Computed values

Experimentally, unstrained ScVO4 (I41/amd) has an optical gap of 3.49 eV (77 K, lowest band of the luminescence excitation spectrum). Within r2SCAN, zircon-type scandium vanadate (space group I4_1/amd, no. 141) (+3% equibiaxial strain in (110), other strain components zero) is found to have a calculated lowest direct band-gap energy E_dir of 2.874 eV.

In4NP2As (space group Pmm2) was studied in PET-MAD-S 1.6 (machine-learned potential), where its volume equals 23 Å3/atom.

Experiment gives Br2 (solid, Cmce) a density of 4.05 g/cm³ (solid). tetragonal Br (bromine) (space group I4/mmm, no. 139) was studied in r²SCAN+D3(BJ), where its volumetric mass density equals 4.658 g/cm^3, its average nearest-neighbor distance equals 2.843 angstrom, its a-axis length equals 2.843 angstrom, its unit cell dimension c equals 7.050 angstrom and its smallest separation between any bromine atom and another atom equals 2.843 angstrom.

Within PET-MAD-S 1.6 (machine-learned potential), orthorhombic HfTiRh6In4 (space group Amm2, no. 38) (+1% (001) biaxial strain) (remark: doubtful: it relaxed to a cell whose proportions differ from the given one's by over 8%) is found to have a strain energy per atom of 2.160 meV per atom and a half-trace of the in-plane stress tensor (compression negative) of 2.116 GPa.

rhombohedral MgSc2ZrO6 (space group R3, no. 146) was studied in MACE-MPA-0 (machine-learned potential), where its lowest q = 0 optical phonon frequency ν_opt (minus sign if imaginary) equals 177.2 1/cm.

Within SevenNet-0 (machine-learned potential), cubic Co7Cu (space group Fm-3m, no. 225) is found to have a lowest q = 0 optical phonon frequency ν_opt (minus sign if imaginary) of 101.3 1/cm.

Within r2SCAN, MgNiPt3S5O3 (space group Cm) is found to have a near-Fermi-level density of states (DOS, window half-width ≈ 0.4 eV) of 0.392 states/eV per atom.

Within PBEsol0, Pb3Si3N8 (space group P-6) (+1.6% biaxial strain in the (0001) plane, other dimensions held) is found to have a calculated lowest direct band-gap energy E_dir of 1.760 eV.